Simulation summary

Ga<sub>7</sub>P<sub>2</sub>As<sub>3</sub>Sb<sub>2</sub> (Cm) | r²SCAN | electron effective mass: 0.06 m₀
Ag<sub>3</sub>Cu<sub>2</sub>NiSn<sub>2</sub> (R3m) | r²SCAN | DOS within ~0.2 eV of E<sub>F</sub>: 0.319 states/eV per atom
anticotunnite Li<sub>2</sub>S | PBEsol | atomic volume: 14.0 Å³ per atom; vs expt.: Li2S (Fm-3m): volume = 15.62 Å³/atom (diffraction)
K<sub>2</sub>UO<sub>4</sub> (Cmmm) | GAM (remark: doubtful) | hole effective mass (harmonic mean over directions): 5.463 m₀